First-principles data

crystal & symmetry & case & method & result & expt. \\
\hline
IrRhZnAl & F-43m & - & r²SCAN+rVV10+SOC & DOS within ~0.2 eV of EF 0.242 states/eV per atom; average electron speed at the Fermi level 9.148 10⁵ m/s & - \\
CuPdSn2 & Fm-3m & - & HSE06 & DOS within ~0.2 eV of EF 0.399 states/eV per atom; average electron speed at the Fermi level 11.24 10⁵ m/s & - \\
In2LiPtTi2 & P-6m2 & on the lattice of Ti2PtPdIn2 & PBEsol & DOS within ~0.2 eV of EF 0.808 states/eV per atom; free-carrier plasma energy averaged over all directions 3.509 eV; Drude plasma frequency for light polarized in the basal plane 1.986 eV; Drude ħω_p (c-axis component) 5.390 eV; direction-averaged ρλ 12.84 10⁻¹⁶ Ω m²; basal-plane resistivity scaling figure of merit (ρ0λ) 35.42 10⁻¹⁶ Ω m² & - \\
L10 AuCu & - & -2.4% uniaxial strain along [001] & GW (G₀W₀@PBE) & DOS within ~0.2 eV of EF 0.312 states/eV per atom & - \\
PdPtSi & F-43m & - & WC & DOS within ~0.2 eV of EF 0.469 states/eV per atom; average electron speed at the Fermi level 6.317 10⁵ m/s & - \\
Ca2CoLa4Ni3 & Cm & +2% biaxial strain in the (001) plane, other dimensions held & PBEsol & DOS within ~0.2 eV of EF 0.867 states/eV per atom; E(ε) − E(0) 6.795 meV per atom; average in-plane stress (tensile positive) 2.042 GPa & - \\
TaS2 & R-3m & -1.6% biaxial strain in the (0001) plane & OFR2 & DOS within ~0.2 eV of EF 0.478 states/eV per atom; average electron speed at the Fermi level 5.379 10⁵ m/s & - \\
Ta & Im-3m & - & LDA & DOS within ~0.2 eV of EF 1.297 states/eV per atom; average electron speed at the Fermi level 6.275 10⁵ m/s; free-carrier plasma energy averaged over all directions 9.459 eV; direction-averaged ρλ 3.971 10⁻¹⁶ Ω m² & plasma energy = 7.2 eV (295 K, Drude fit) \\
Nb5Pd & Cmmm & -2% biaxial strain in the (010) plane & r²SCAN+D3(BJ) & DOS within ~0.2 eV of EF 0.823 states/eV per atom; E(ε) − E(0) 12.39 meV per atom; average in-plane stress (tensile positive) -5.628 GPa & - \\
NScTi & P-6m2 & - & HISS+SOC & DOS within ~0.2 eV of EF 0.272 states/eV per atom & - \\
Pt2ScZn3 & P6/mmm & -0.5% biaxial strain in the (0001) plane & N12 & DOS within ~0.2 eV of EF 0.567 states/eV per atom; E(ε) − E(0) 0.701 meV per atom; average in-plane stress (tensile positive) -1.214 GPa & - \\
NbS3SeSn & P3m1 & - & r²SCAN+SOC & DOS within ~0.2 eV of EF 0.402 states/eV per atom & - \\